DFT results

compound & symmetry & system & method & remark & result & experiment \\
\hline
orthorhombic HGaO₂ & Pmn2₁ & lattice fixed to that of HInO₂ & B3LYP & - & calculated band gap 3.38 eV & HGaO2 (α, orthorhombic, Pnma): optical gap 5.27 eV (direct allowed, sol-gel film on quartz annealed at 300 C, UV-VIS absorption) \\
orthorhombic ordered Sn₀.₂₅Ge₀.₅Si₀.₂₅O₂ & Cmm2 & +2% biaxial strain parallel to (001) & rigid-ion Morse (force field) & - & volume 10.0 Å³ per atom & - \\
KTaS3 & R3m & at 2 GPa & r²SCAN & - & calculated band gap 0.59 eV & - \\
T′-phase Eu₂CuO₄ & - & - & GGA-PBE & - & net moment 1.70 μB per atom & - \\
Ge (germanium) & - & - & TPSS & - & density of states within about 0.2 eV of the Fermi level 0.021 states/eV per atom & - \\
TaAg & P4/nmm & +4.5% shear strain between [110] and [001] & r²SCAN & - & mean distance to the nearest neighbour 2.748 Å; shortest distance from Ta to its first shell of neighbours 2.748 Å; longest distance from Ta to its first shell of neighbours 3.403 Å & - \\
face-centered tetragonal indium & - & - & SevenNet-0 (machine-learned potential) & doubtful & energy relative to the R-3m structure 0.13 meV/atom & - \\
HfZr2V2N5 & R-3m & - & GGA-PBEsol & - & lattice constant a 3.115 Å; lattice constant c 37.12 Å; density 8.513 g/cm³; mean distance to the nearest neighbour 2.157 Å & - \\
orthorhombic intermetallic FeNi₂ & Cmmm & +0.75% biaxial strain parallel to (100) & GGA-PBE & - & net moment 1.34 μB per atom & unstrained FeNi2 (alloy, Fm-3m): saturation moment per atom 1.444 μB (2 K, SQUID) \\
Ca3O2Se & P-3m1 & - & GGA-PBEsol & - & calculated smallest direct gap 1.648 eV & - \\
Ta2CGe & R-3m & on the lattice of Ta2CSi & GGA-PBEsol & - & density of states within about 0.2 eV of the Fermi level 0.559 states/eV per atom; mean Fermi velocity 5.813 10⁵ m/s & - \\
orthorhombic manganese cobalt boride MnCoB₂ & Pmn2₁ & -1% [100] uniaxial strain & PET-OMat-S (machine-learned potential) & - & volume 8.0 Å³ per atom & - \\
orthorhombic ordered Si₀.₅Ge₀.₅ & Ama2 & +1% [010] uniaxial strain & Tersoff (force field) & without LO-TO splitting & top optical phonon 494 cm⁻¹ & Si0.5Ge0.5 (diamond-type random alloy, Fd-3m): highest zone-centre phonon 490 cm⁻¹ (film, 300 K, Raman scattering) \\
monoclinic NaCrO₂ (sodium chromite) & C2/m & -4.5% biaxial strain parallel to (001) & MACE-MPA-0 (machine-learned potential) & doubtful & volume 10.1 Å³ per atom & - \\
hcp Fe & P63/mmc & +1.5% biaxial strain in the (0001) plane & GGA-PBEsol & - & calculated band gap 0.00 eV & unstrained Fe (Im-3m): band gap 0 eV (a metal, no gap) \\
spherocobaltite (cobalt(II) carbonate) & - & (10-10)-layered antiferromagnetic order & GGA-PBE & - & volume 9.5 Å³ per atom & CoCO3 (R-3c): volume 9.39 Å³/atom (diffraction) \\
rhombohedral iron tin silicide Fe₃SnSi & R3m & under biaxial strain of +2% in the (0001) plane, other dimensions fixed & GGA-PBE & - & density of states within about 0.2 eV of the Fermi level 0.612 states/eV per atom; spin polarisation near the Fermi level 0.38 %; largest spin moment on one atom 2.076 μB; mean in-plane stress, positive in tension 5.979 GPa & - \\
monoclinic Li₂CoGeO₄ & P2/m & - & GGA-PBE & doubtful: it includes the strain energy of another functional's geometry & energy of formation -1.59 eV per atom & - \\
rhombohedral AsI₃ (arsenic(III) iodide) & R-3 & - & PET-MAD-S 1.6+D3(BJ) (machine-learned potential) & - & volume 37.9 Å³ per atom & volume 40.19 Å³/atom (diffraction) \\
orthorhombic PbHfO₃ (lead hafnate) & Amm2 & - & r²SCAN & - & volume 14.2 Å³ per atom & PbHfO3 (Pbam): volume 13.97 Å³/atom (diffraction) \\
fcc lithium metal & - & +2% biaxial strain parallel to (111) & MEAM (force field) & - & energy relative to the unstrained cell 1.450 meV/atom; mean in-plane stress, positive in tension 0.523 GPa & - \\
ZrO2 & P42/nmc & - & HSE & - & calculated smallest direct gap 5.744 eV & ZrO2 (tetragonal, P42/nmc): smallest direct gap 5.87 eV (film, nanostructure, 5 nm layers in Al2O3 nanolaminate, Al2O3 absorption subtracted, optical transmission and reflection) \\
orthorhombic ordered Ba₀.₅Sr₀.₅RuO₃ & Imm2 & +1% biaxial strain parallel to (001) & r²SCAN & - & net moment 0.40 μB per atom & - \\
hexagonal tungsten(VI) oxide & P6/mmm & - & SevenNet-0 (machine-learned potential) & - & volume 15.7 Å³ per atom & volume 14.99 Å³/atom (diffraction) \\
monoclinic Zn₃STe₂ & Cm & - & GGA-PBE & - & volume 26.0 Å³ per atom & - \\
monoclinic Pt₃NiGe₂Si₂ & Pm & +2.4% [010] uniaxial strain & SevenNet-0 (machine-learned potential) & - & volume 15.4 Å³ per atom & - \\
Ba3HfTi2O9 & Amm2 & - & LAK & doubtful: it includes the strain energy of another functional's geometry & energy of formation -3.54 eV per atom & - \\
orthorhombic titanium vanadium silicide Ti₃VSi₄ & Pmmm & -1.2% [100] uniaxial strain & PET-OMat-S (machine-learned potential) & - & volume 14.2 Å³ per atom & - \\
orthorhombic scandium lead niobium oxide ScPb₂NbO₆ & Pmm2 & - & LDA & doubtful & hole mass (harmonic mean over directions) 0.507 m_e & - \\
rhombohedral ruthenium iridium nickel silicide Ru₂IrNiSi₈ & R3m & under 10 GPa pressure & vdW-DF-cx & - & density of states within about 0.4 eV of the Fermi level 0.357 states/eV per atom & - \\
β-gallium(III) oxide & - & under biaxial strain of +4.5% in the (001) plane, other dimensions fixed & PBE0@PBE & - & calculated band gap 3.85 eV & unstrained Ga2O3 (monoclinic, C2/m): band gap 4.9 eV \\
SnSi7 & P-43m & - & PET-OMAD-S (machine-learned potential) & - & bulk modulus 80 GPa & - \\